With DFT (PBE), we obtain for AlGaN₂ (space group P4/mmm) (remark: doubtful: it includes the strain energy of another functional's geometry) an excess enthalpy over a mechanical mixture of Fm3̄m AlN and Fm3̄m GaN of 40.48 meV/atom.

Calculations on PtPdSi₂ (space group Pmc2₁) with PET-OMat-S (machine-learned potential) (remark: without LO-TO splitting) yield a top zone-centre optical mode of 389 1/cm.

Calculations on the SnGe (010) surface (space group P2₁/m) (8.8 Å film, hydrogen-capped) with r2SCAN meta-GGA yield an ionization potential (IP) of 4.66 eV.

Calculations on a neutral Bi vacancy (V_Bi) in Li₃Bi (space group P6₃/mmc) (24-atom cell) with r2SCAN meta-GGA (remark: doubtful: the moment doesn't fit the electron count, so bands are partly filled on this k-mesh) yield a M_tot per cell of 0.852 μB and a maximum site-projected spin moment of 0.021 μB.

With HSE06 hybrid DFT, we obtain for a neutral native Zn interstitial (Znᵢ) in Zn₂SSe (space group P3m1) (36-atom cell) a theoretical largest energy gap near the Fermi level of 1.499 eV and a theoretical energy separation between the highest filled and lowest empty states of 1.038 eV.

With r2SCAN meta-GGA, we obtain for the LiNb₂O₅ (010) surface (space group Pmmn) (6.1 Å film) a surface formation energy of 1.06 J/m².

With DFT (PBE), we obtain for the Y₂Ni₂BiSb (112̄0) surface (space group R3m) (4.5 Å film) an EA of 3.15 eV.

With DFT (PBE), we obtain for Ba₃ZrTiSnO₉ (space group Amm2) a ρ of 6.330 g/cm3, a mean distance to the closest neighbouring atom of 2.204 Å, a length of lattice vector a of 4.163 Å, a unit-cell edge length b of 5.846 Å, a unit-cell parameter c of 17.54 Å and a mean Ti–neighbor distance (6 nearest neighbors) of 2.025 Å.

Calculations on TaSSe (space group P3m1) with vdW-DF (remark: doubtful) yield a DOS within ~0.4 eV of EF of 0.645 states/eV per atom.

Calculations on In₂GaAl₃P₂N₄ (space group P1) with DFT (PBE) yield a volume of 15.2 A^3/atom.

Calculations on a neutral F interstitial (Fᵢ) in TaWS₂Se₂ (space group P3m1) (24-atom cell) with r2SCAN meta-GGA (remark: doubtful) yield a DOS within ~0.4 eV of EF of 0.318 states/eV per atom.

Calculations on alpha-HGaO2 (space group Pnma) with MACE-MPA-0 (machine-learned potential) yield a formation energy from the elements of -1.73 eV per atom. In the lab, HGaO2 (Pnma) shows a formation enthalpy of -705.1 kJ/mol, or -1.827 eV/atom (powder, from solubility measurements and heat-capacity entropy).